## AlMn$_2$Nb (Fm$\bar{3}$m, cubic), opposite spins on successive (111) layers
DFT (PBE) results
net moment: 0.00 μB per atom

## Ba2SeS (P4/mmm), +3.6% biaxial strain in the (001) plane
rev-vdW-DF2 results
remark: without LO-TO splitting
top optical phonon: 160 cm⁻¹

## InSc$_2$YN$_4$ (P2/m, monoclinic), (001) biaxial strain, ε = +0.75%
DFT (PBEsol) results
volume: 12.4 Å³ per atom

## 1T-TiSe$_2$ (P$\bar{3}$m1, trigonal), +1.6% equibiaxial strain in (0001), other strain components zero
DFT-LDA results
calculated band gap: 0.00 eV
expt.: unstrained TiSe2 (1T, normal state (1x1x1), P-3m1): band gap = 0.07 eV (300 K, earlier equilibrium experiments)

## AlBN2 (P3m1), -1.6% biaxial strain in the (0001) plane
DFT (PBEsol) results
static permittivity: 9.8

## CdZn$_2$Mg$_3$O$_6$ (Pm, monoclinic), uniaxial strain ∥ [010]: -0.8%
DFT (PBEsol) results
energy relative to the unstrained cell: 0.289 meV/atom
uniaxial stress, positive in tension: -0.840 GPa

## PbTi$_3$ (P6$_3$/mmc, hexagonal), using the Ti$_3$Sn cell parameters
optB88-vdW results
density of states within about 0.2 eV of the Fermi level: 1.134 states/eV per atom

## MoW$_3$S$_8$ (P$\bar{6}$m2, hexagonal), pressurized to 2 GPa
PBE+D3(BJ) results
lattice constant a: 3.136 Å
lattice constant c: 23.70 Å
density: 7.439 g/cm³
mean distance to the nearest neighbour: 2.399 Å
shortest distance from W to its first shell of neighbours: 2.401 Å
longest distance from W to its first shell of neighbours: 2.401 Å

## AlIn$_3$Sb$_2$As$_2$ (C2, monoclinic)
r2SCAN meta-GGA results
calculated band gap: 0.49 eV

## Lu$_2$Y$_2$La$_2$O$_9$ (P3m1, trigonal), uniaxial strain ∥ [0001]: +2.4%
HSEsol results
calculated smallest direct gap: 5.259 eV

## δ′-Ti$_2$N, (001) biaxial strain, ε = -0.8%
PET-MAD-S 1.6 (machine-learned potential) results
energy relative to the unstrained cell: 2.048 meV/atom
mean in-plane stress, positive in tension: -3.332 GPa

## MnCoO3 (R-3)
r2SCAN meta-GGA results
net moment: 0.00 μB per atom
expt.: saturation moment per atom = 0.144 μB (ilmenite, extrapolated to 0 K and infinite field)

## CdZnSeTe (Pmm2), -1% biaxial strain in the (001) plane
PET-MAD-S 1.6 (machine-learned potential) results
lowest optical phonon at the zone centre (negative if imaginary): 50.43 cm⁻¹

## SnSiC2 (P63mc)
DFT (PBE) results
remark: without LO-TO splitting
top optical phonon: 872 cm⁻¹

## GaIn$_3$O$_6$ (R3, rhombohedral), +2.4% equibiaxial strain in (11$\bar{2}$0), other strain components zero
DFT (PBEsol) results
remark: doubtful
hole mass (harmonic mean over directions): 1.548 m_e
energy relative to the unstrained cell: 15.27 meV/atom

## NbZr$_6$N$_7$ (R$\bar{3}$m, rhombohedral), (0001) biaxial strain, ε = -0.5%
DFT (PBEsol) results
lattice constant a: 3.186 Å
lattice constant c: 55.03 Å
density: 7.600 g/cm³
mean distance to the nearest neighbour: 2.253 Å
shortest distance from Nb to its first shell of neighbours: 2.219 Å
longest distance from Nb to its first shell of neighbours: 2.219 Å

## Si2CGe (P-4m2), -2% biaxial strain in the (001) plane
GFN1-xTB (tight binding) results
remark: without LO-TO splitting
top optical phonon: 514 cm⁻¹

## Heusler SnMnNi$_2$, +1.6% equibiaxial strain in (111), other strain components zero
DFT-LDA results
net moment: 0.94 μB per atom
expt.: unstrained SnMnNi2 (Fm-3m): saturation moment per atom = 1.012 μB (saturation magnetisation)

## CoTe (P63/mmc)
r2SCAN meta-GGA results
volume: 17.2 Å³ per atom

## YNbO4 (P2/c)
WC results
mean electron mass: 1.91 electron masses

## cubic perovskite CsCdF3 (Pm-3m), +2.4% shear strain between [001] and [110]
DFT (PBE) results
remark: without LO-TO splitting
top optical phonon: 337 cm⁻¹

## Pb$_4$Sr$_3$Ba (Cm, monoclinic), (001) biaxial strain, ε = -0.5%
DFT (PBE) results
density of states within about 0.2 eV of the Fermi level: 0.458 states/eV per atom
energy relative to the unstrained cell: 0.437 meV/atom
mean in-plane stress, positive in tension: -0.318 GPa

## BaSe$_3$ (P$\bar{4}$2$_1$m, tetragonal), (001) biaxial strain, ε = +2.25%
vdW-DF-cx results
volume: 28.1 Å³ per atom
expt.: unstrained BaSe3 (P-421m): volume = 28.15 Å³/atom (diffraction)

## Ni$_3$Li$_2$O$_3$F$_2$ (I4/mmm, tetragonal)
PBE+U results
energy of formation: -1.99 eV per atom